Computed values

crystal, symmetry, method, result, measured
Na2BaSi4, "Ima2, orthorhombic", PBE, volume 26.3 Å³ per atom, "volume = 26.21 Å³/atom (296 K, diffraction)"
α-AlF3, -, AM05, calculated band gap 7.79 eV, band gap = 11.0 eV (approximate value)
ordered Mg0.75Cd0.125Zn0.125Se, "C2/m, monoclinic", PBE, calculated band gap 0.54 eV, -
HfW3N4, "Cmmm, orthorhombic", PBE, volume 10.6 Å³ per atom, -